Simulation summary

| crystal | space group | case | theory | remark | result | expt. |
|---|---|---|---|---|---|---|
| pyrite-type ZnS₂ | - | r2SCAN-optimized structure | r²SCAN with spin-orbit coupling | - | calculated band gap E_g 1.81 eV | band gap = 2.7 eV |
| HfGeO₄ | I4₁/a | - | vdW-DF2 | - | E_f -2.75 eV per atom | - |
| B2 MgAg | Pm3̄m | - | r²SCAN0 | - | mean atomic volume 18.1 A^3/atom | volume = 17.64 Å³/atom (diffraction) |
| AsI₃ | R3̄ | lattice parameters and atomic positions from r2SCAN+rVV10 | G0W0 and the Bethe-Salpeter equation, for the lowest exciton, which may be dark or indirect | estimated for the indirect exciton, with the direct one at 2.97 eV | calculated optical band gap energy 2.90 eV | band gap = 2.08 eV (293 K, indirect, optical absorption) |
| Ta | Im-3m | - | rVV10 | - | sound velocity, longitudinal 4.20 km s⁻¹; speed of sound (shear) 2.03 km s⁻¹; Debye characteristic temperature 255 K | longitudinal speed of sound = 4240 m/s (293 K), transverse speed of sound = 2.036 km/s (293 K), Debye temperature = 245 K (representative value) |
| KSb₅S₈ | Pc | - | rVV10 | - | lattice parameter a 8.369 angstrom; b lattice parameter 19.650 angstrom; lattice constant c 12.159 angstrom; lattice angle β 131.68 degrees | - |
| delafossite CoPdO₂ | R3̄m | - | MS2 | - | mean atomic volume 10.2 A^3/atom | - |
| gamma'-MoC | P63/mmc | - | rVV10 | - | K_0 316 GPa | - |